Experimentally, Cs2SnCl6 (Fm-3m) has a volume of 30.97 Å³/atom (diffraction). We ran SevenNet-0 (machine-learned potential) on vacancy-ordered double perovskite Cs2SnCl6 and found that its volume is 34.7 Å³ per atom.

We ran PBEsol on TiWC (R3m, No. 160) and found that its volume is 12.4 Å³ per atom.

When Ba3ZnCd2 (P-3m1, No. 164) is calculated with PBEsol, the volume is 34.5 Å³ per atom.

Measurements on C (P63/mmc) at ambient pressure find a volume of 8.82 Å³/atom (diffraction). When graphite (C) (P63/mmc, No. 194) (at a pressure of 8 GPa) is calculated with GFN1-xTB (tight binding), the volume is 7.4 Å³ per atom.

We ran PBEsol on HfZr3N4 (P4/mmm, No. 123) and found that its volume is 11.7 Å³ per atom.

In experiments on LiI (Fm-3m), the volume is 27.00 Å³/atom (diffraction). When NaCl-type LiI is calculated with PBEsol, the volume is 25.7 Å³ per atom.

When LuBSe3 (R-3c, No. 167) is calculated with PBEsol, the volume is 23.7 Å³ per atom.

When CaCO3 (R-3c) is measured, the volume is 12.22 Å³/atom (diffraction). We ran PBEsol on calcite (CaCO3) and found that its volume is 12.2 Å³ per atom.

We ran PBE on TiAl (P-3m1, No. 164) and found that its volume is 17.0 Å³ per atom.

When Sc2AlN3 (I4/mmm) (+3% uniaxial strain along [001]) is calculated with revPBE, the volume is 11.0 Å³ per atom.

In experiments on TaV2 (Fd-3m) at ambient pressure, the volume is 15.29 Å³/atom (diffraction). We ran SevenNet-l3i5 (machine-learned potential) on C15 TaV2 (Fd-3m, No. 227) (at a pressure of 2 GPa) and found that its volume is 15.0 Å³ per atom.

We ran PET-OMAD-S (machine-learned potential) on Zn2TeS (P-4m2, No. 115) and found that its volume is 23.4 Å³ per atom.

Experiment gives MgH2 (P42/mnm) a volume of 10.27 Å³/atom (diffraction). When α-MgH2 (P42/mnm) is calculated with AM05, the volume is 10.3 Å³ per atom.

When HfZrV2N4 (Cmmm) is calculated with PBEsol (remark: not the ground state), the volume is 10.3 Å³ per atom.

When Na2O (Fm-3m) is measured, the volume is 14.25 Å³/atom (diffraction). We ran optB88-vdW on Na2O (Fm-3m) and found that its volume is 14.1 Å³ per atom.

Measurements on unstrained GaN (P63mc) find a volume of 11.52 Å³/atom (diffraction). We ran PBEsol on wurtzite GaN (P63mc, No. 186) ((0001) biaxial strain, ε = -2.25%) and found that its volume is 11.0 Å³ per atom.